Calculated properties

1. Ba₃SeTe₂ (P3̄m1, trigonal): LDA hole mass (harmonic mean over directions) 0.401 m_e
2. (110)-oriented Sc₂Au₃Ag surface (P4mm, tetragonal), 12.4 Å film: r2SCAN+SOC density of states within about 0.2 eV of the Fermi level 0.529 states/eV per atom
3. (010)-oriented double perovskite Y₂CoMnO₆ surface, 5.6 Å film: PBEsol density of states within about 0.2 eV of the Fermi level 0.436 states/eV per atom, spin polarisation near the Fermi level -86.33 %, largest spin moment on one atom 2.980 μB
4. Y₅Sb₃ (P6₃/mcm, hexagonal), lead-for-antimony substitution (Pb_Sb), 1 in 12: AM05 (remark: doubtful: it includes the strain energy of another functional's geometry) substitution energy 1.13 eV
5. HfTiZrNi₄Si₄ (Imm2, orthorhombic): vdW-DF2 computed band gap 0.00 eV
6. Y₂CoAl (P4/mmm, tetragonal): OFR2 density of states within about 0.2 eV of the Fermi level 0.508 states/eV per atom, mean Fermi velocity 3.919 10⁵ m/s, spin polarisation near the Fermi level 4.95 %, largest spin moment on one atom 1.337 μB
7. V₃Ir₅ (Amm2, orthorhombic), palladium-for-iridium substitution (Pd_Ir) (site 2 of 3), 1 in 20: HISS (remark: doubtful: the cells may be in different spin or electronic states, so their differences needn't come from the stated change) density of states within about 0.4 eV of the Fermi level 0.422 states/eV per atom
8. Pt3Al (I4/mcm), Si substituting for Al, 1 in 8: optB88-vdW density of states within about 0.4 eV of the Fermi level 0.489 states/eV per atom
9. Au₃Zn₁₃ (Amm2, orthorhombic), neutral missing zinc atom (v_Zn) (site 1 of 7), 32-atom cell: r2SCAN+SOC density of states within about 0.4 eV of the Fermi level 0.272 states/eV per atom
10. Mg₂Cd₄SeTe₅ (Pmm2, orthorhombic), gold-for-magnesium substitution (Au_Mg) (site 2 of 2), 1 in 4: optB88-vdW (remark: doubtful: the cell isn't fully relaxed) substitution energy 2.63 eV
11. HgSe (Cmc2₁, orthorhombic): LDA volume 28.1 Å³/atom; vs measured: HgSe (F-43m): volume = 28.07 Å³/atom (diffraction)
12. (112̄0)-oriented Zn₂In₂O₅ surface (R3m, rhombohedral), 3.4 Å film: PBEsol electron affinity 4.76 eV
13. cubic perovskite CsEuF₃, lanthanum-for-europium substitution (La_Eu), 1 in 8: r2SCAN (remark: doubtful) density of states within about 0.4 eV of the Fermi level 0.536 states/eV per atom, spin polarisation near the Fermi level 70.26 %
14. (110)-oriented Sc₃Te₂S₂ surface (C2/m, monoclinic), 10.7 Å film: r2SCAN work function 4.28 eV
15. (112̄0)-oriented MgZr₃Rh₄ surface (R3̄m, rhombohedral), 4.6 Å film: PBEsol surface energy 1.63 J/m2
16. Mo₃Zn₂N (P4₁32, cubic): SevenNet-0+D3(BJ) (machine-learned potential) bulk modulus 282 GPa
17. Sc₄CuAg₃O₈ (Imm2, orthorhombic): r2SCAN energy of formation -2.55 eV/atom
18. Sc₂IrNiPt₂ (C2/m, monoclinic): BLYP (remark: doubtful: it includes the strain energy of another functional's geometry) energy of formation -0.86 eV/atom
19. TiNb2Ru3 (P-3m1): HSEsol computed band gap 0.00 eV
20. Ta₂PdSe₆ (C2/m, monoclinic), hafnium-for-tantalum substitution (Hf_Ta), 1 in 6: SevenNet-0 (machine-learned potential) (remark: doubtful: it includes the strain energy of another functional's geometry) substitution energy -1.10 eV
21. LuTaO₄ (C2/m, monoclinic): MACE-MPA-0 (machine-learned potential) (remark: without LO-TO splitting) top optical phonon 828 cm-1
22. Ba₅Bi₂O₂ (P4/mmm, tetragonal), neutral missing barium atom (v_Ba) (13-fold site), 36-atom cell: r2SCAN+rVV10 largest spin moment on one atom 0.000 μB
23. ScCu₄ZnAl₂ (P4/mmm, tetragonal), silicon-for-aluminum substitution (Si_Al) (8-fold site), 1 in 8: LDA density of states within about 0.4 eV of the Fermi level 0.385 states/eV per atom
24. InAl₂AsSb₂ (Imm2, orthorhombic): HISS+SOC computed band gap 1.64 eV
25. WMoSe2Te2 (Pmm2), neutral Mo vacancy (next to 4 Se and 2 Te), 24-atom cell: r2SCAN+rVV10+SOC computed gap between filled and empty levels 0.000 eV
26. In₂Ga₄Te₅Se (Cm, monoclinic), free-standing 2D crystal, 1 layer: rVV10 (remark: doubtful) ionization energy 5.22 eV
27. ScHf5C6 (C2/m), Zr substituting for Hf (site 1 of 3), 1 in 20: r2SCAN density of states within about 0.4 eV of the Fermi level 0.216 states/eV per atom
28. Pt₂CuAl (P4/mmm, tetragonal), manganese-for-copper substitution (Mn_Cu), 1 in 8: r2SCAN density of states within about 0.4 eV of the Fermi level 0.226 states/eV per atom, spin polarisation near the Fermi level -10.10 %, net spin moment of the cell 4.146 μB, largest spin moment on one atom 3.899 μB
29. FeSi-type RuSi (P2₁3, cubic), palladium-for-silicon substitution (Pd_Si), 25% Pd: HSE06 computed gap between filled and empty levels 0.000 eV
30. Sr₅Pd₂Sn (Fmmm, orthorhombic), neutral tin-on-palladium antisite (Sn_Pd), 32-atom cell: HISS density of states within about 0.4 eV of the Fermi level 0.441 states/eV per atom
31. TiNbO₄ (I4₁md, tetragonal): PBEsol elastic constant C33 422.1 GPa, elastic constant C44 88.32 GPa, Poisson's ratio (Hill average) 0.321, longitudinal speed of sound in a polycrystal 8.320 km/s, transverse speed of sound in a polycrystal 4.276 km/s, elastic Debye temperature 640.2 K
32. ordered In₀.₂₅Al₀.₇₅N (Pm, monoclinic), neutral missing nitrogen atom (v_N) (site 4 of 8), 32-atom cell, from the pure elements: r2SCAN+D3(BJ) (remark: doubtful: it includes the strain energy of another functional's geometry) defect formation energy 3.87 eV